crystal	symmetry	case	theory	remark	result	experiment
rhombohedral Al2AsSb	R3m, No. 160	-	revTPSS	-	V/N 26.1 A^3/atom	-
cubic MoWO6	Fm-3m, No. 225	superlattice with a 1 + 1 repeat	LAK	doubtful	directionally averaged hole effective mass (harmonic mean) 1.689 m0	-
orthorhombic BaNi2AsP	Cmmm, No. 65	superlattice with a 1 + 1 repeat	WC	-	density of states N(E) averaged over approximately EF ± 0.4 eV 0.693 states/eV per atom	-
tetragonal ZrTaCN	P4/mmm, No. 123	-	DFT (LDA)	-	density of states N(E) averaged over approximately EF ± 0.4 eV 0.326 states/eV per atom	-
MoSTe	-	two-dimensional (2D) nanosheet, parallel-stacked bilayer with Te in the hollow position	PBE+D3(BJ)	-	a-axis lattice constant 3.320 angstrom; average nearest-neighbor distance ⟨dNN⟩ 2.516 angstrom; thickness d from the bottommost to the topmost atom 9.745 angstrom; interlayer separation d (center to center) 6.358 angstrom	-
monoclinic Fe2Sb2PS	Pm, No. 6	-	PET-OMat-S (machine-learned potential)	-	V/N 16.9 A^3/atom	-
HgMgS2	P63mc	-	PET-OMat-S (machine-learned potential)	-	C44 15.98 GPa; maximum zone-centre phonon frequency ω_max of the modelled cell 361.8 cm-1	-
AgPtCuAl	P4/mmm	1 + 1 superlattice	EAM (force field)	-	B0 135 GPa	-
TaSnSe4	P2/m	-	PBE+D3(BJ)	-	computed energy gap 0.00 eV	-
SnSTe	-	two-dimensional (2D) nanosheet, two monolayers in the same orientation, tellurium above sulfur	r2SCAN+D3(BJ)	-	density of states N(E) averaged over approximately EF ± 0.2 eV 0.292 states/eV per atom; bilayer binding energy 0.193 J/m^2	-
RbCaYTe3	Cmcm	-	MACE-MPA-0 (machine-learned potential)	-	elastic Debye temperature θD 130.0 K	-
hexagonal BaLaAl2Si2	P6mm, No. 183	superlattice with a 1 + 1 repeat	DFT-PBEsol	-	E_form -0.41 eV per atom	-
CdZnSeTe	Pmm2	-	DFT-PBEsol	-	a-axis lattice constant 4.250 angstrom; unit-cell parameter b 4.300 angstrom; c-axis length 6.087 angstrom; crystallographic density Dx 5.738 g/cm^3; average nearest-neighbor distance ⟨dNN⟩ 2.559 angstrom; mean separation ⟨d⟩ between cadmium and its 4 closest neighbors 2.703 angstrom	-
WSTe	-	two-dimensional (2D) nanosheet, two monolayers in the same orientation, sulfur above tellurium	DFT (r2SCAN)	doubtful: the gap is so narrow that the bands may be crossed or inverted	computed energy gap 0.03 eV	-
CsKPtC2	P2/c	2 + 2 superlattice	DFT-PBEsol	-	V/N 25.8 A^3/atom	-
monoclinic SnGeTeSe	Cm, No. 8	superlattice with a 4 + 4 repeat	DFT-PBE	-	mean separation ⟨d⟩ between tellurium and its 3 closest neighbors 2.967 angstrom; mean separation ⟨d⟩ between selenium and its 3 closest neighbors 2.794 angstrom	-
NbW	P4/nmm	2 + 2 superlattice	PBE+SOC	-	V/N 17.0 A^3/atom	-
GeScSbSe4	-	sheet	PBE+D3(BJ)	-	a-axis lattice constant 3.869 angstrom; average nearest-neighbor distance ⟨dNN⟩ 2.673 angstrom; thickness d from the bottommost to the topmost atom 9.894 angstrom	-
orthorhombic Sb3AlAs2P2	Pmm2, No. 25	superlattice with a 1 + 1 repeat	DFT (LDA)	-	density of states N(E) averaged over approximately EF ± 0.4 eV 0.231 states/eV per atom	-
trigonal GaBNAs	P3m1, No. 156	-	DFT-PBEsol	-	E_form -0.28 eV per atom	-
Sr2Ca2As2O	I4/mmm	1 + 1 superlattice	MACE-MPA-0+D3(BJ) (machine-learned potential)	-	C44 29.22 GPa; maximum zone-centre phonon frequency ω_max of the modelled cell 358.1 cm-1; Hill-averaged Poisson ratio 0.252; polycrystalline longitudinal elastic wave velocity vl 5.048 km/s; polycrystalline shear wave velocity 2.906 km/s; elastic Debye temperature θD 326.5 K	-
marcasite-type OsP2	-	-	DFT-PBEsol	-	electron band mass 0.75 m0	-
cubic HfZrCo4	F-43m, No. 216	superlattice with a 1 + 1 repeat	vdW-DF2	-	V/N 14.4 A^3/atom	-
hexagonal V3Mn3Pb2	P-6m2, No. 187	-	DFT-PBEsol	-	E_form 0.25 eV per atom	-
orthorhombic InGaS2	Pmn21, No. 31	-	PET-OMAD-S (machine-learned potential)	-	E_form -0.56 eV per atom	-
orthorhombic FeCoPtNi	Pmmm, No. 47	-	DFT (r2SCAN)	-	magnetic moment 1.50 μB per atom	Fe0.25Co0.25Ni0.25Pt0.25 (alloy, Fm-3m): saturation moment per atom = 1.464 μB (magnetization isotherm at 50 K)
tetragonal NiPtAg2Cu4	P4/mmm, No. 123	superlattice with a 2 + 2 repeat	DFT-PBEsol	-	density of states N(E) averaged over approximately EF ± 0.4 eV 0.419 states/eV per atom	-
hexagonal Gd2O3	P-3m1	-	rigid-ion Morse (force field)	-	V/N 14.9 A^3/atom	Gd2O3 (Ia-3): volume = 15.70 Å³/atom (diffraction)
tetragonal CsRbSn2Br6	P4/mmm, No. 123	superlattice with a 2 + 2 repeat	PBE+D3(BJ)	-	electron band mass 0.11 m0	-
BaAgAs	P63/mmc	-	PET-MAD-S 1.6 (machine-learned potential)	-	V/N 27.8 A^3/atom	volume = 27.32 Å³/atom (diffraction)
rutile (TiO2)	-	-	rigid-ion Morse (force field)	-	shear modulus (VRH average) 131.7 GPa; VRH Young's modulus 331.0 GPa; C11 348.0 GPa; C12 160.4 GPa; C13 144.8 GPa; C33 456.6 GPa	shear modulus = 111.6 GPa (Hill average of measured elastic constants), Young's modulus = 293 GPa (rutile), C11 = 269 GPa (rutile, 298 K), C12 = 177.96 GPa (rutile, single crystal, 298 K), C13 = 146 GPa (rutile, 298 K), C33 = 483.95 GPa (rutile, single crystal, 298 K)
rutile GeO2	P42/mnm	-	DFT-PBEsol	-	V/N 9.4 A^3/atom	volume = 9.22 Å³/atom (diffraction)